Computed values

Calculations on 2H-CuAlO2 (P63/mmc) with r²SCANh (remark: without LO-TO splitting) yield an ω_max(Γ) of 879 cm^-1. In experiments on CuAlO2 (delafossite, R-3m), the highest zone-centre phonon is 767 cm⁻¹ (powder, Raman spectroscopy).